DFT results

With DFT (LDA), we obtain for the (001) surface of rock-salt KBr [Fm-3m] (16.4 Å film) a calculated direct gap Eg,dir of 4.045 eV. When bulk KBr (Fm-3m) is measured, the band gap is 7.5 eV.
With DFT-r2SCAN, we obtain for the (001) surface of Ti5MoMn6 [Immm] (6.2 Å film) (remark: doubtful) a workfunction of 4.51 eV.
With DFT-HSE06, we obtain for LiAuS2 [#12] a b-axis lattice constant of 3.506 angstrom, a lattice parameter c of 6.601 angstrom, a ρ_calc of 5.738 g/cm^3, a mean nearest-neighbor separation of 2.397 angstrom and a conventional-cell β of 118.6 deg.
Calculations on the (100) surface of TaRu [Cmmm] (12.2 Å film) with DFT-PBEsol yield a specific surface energy of 3.31 J/m^2.
With DFT-PBEsol, we obtain for MgLu2Ge2 [#127] a DOS near EF (about ±0.2 eV) of 0.278 states/eV per atom.
Calculations on the (10-11) surface of Mg2PbF6 [P-31m] (10.3 Å film) with DFT (LDA) (remark: doubtful: it includes the strain energy of another functional's geometry) yield a specific surface energy of 0.65 J/m^2.
Calculations on a (11-20) slab of CaAg2Se2 [#164] (8.6 Å thick layer) with DFT-HSE06 yield a mean nearest-neighbor separation of 2.711 angstrom, a separation of the film's two opposite outermost atomic planes of 6.771 angstrom and a minimum nearest-neighbour distance of 2.651 angstrom.
With HSE06+D3(BJ), we obtain for the neutral point defect V_S (site 1 of 5) in Hf2Zr2TaS10 [#164] (45-atom supercell, elemental reference states) (remark: doubtful: it includes the strain energy of another functional's geometry) a defect formation energy of 4.35 eV.
Calculations on the neutral point defect Sn_Ga (site 3 of 4) in Ca2AgGa6Sn [#115] (30-atom supercell) with DFT-HSE06 yield a DOS near EF (about ±0.4 eV) of 0.204 states/eV per atom.
With SevenNet-l3i5 (machine-learned potential), we obtain for Ruddlesden-Popper strontium orthotitanate an average volume per atom of 14.0 Å3/atom. In the lab, it shows a volume of 13.58 Å³/atom (diffraction).
With DFT-r2SCAN, we obtain for a neutral Zn vacancy (9-fold site) in SrMg6Zn4 [P-6m2] (33-atom cell) a DOS near EF (about ±0.4 eV) of 0.370 states/eV per atom.
With HSEsol, we obtain for W2SeTe3 [Cm] a calculated direct gap Eg,dir of 1.401 eV.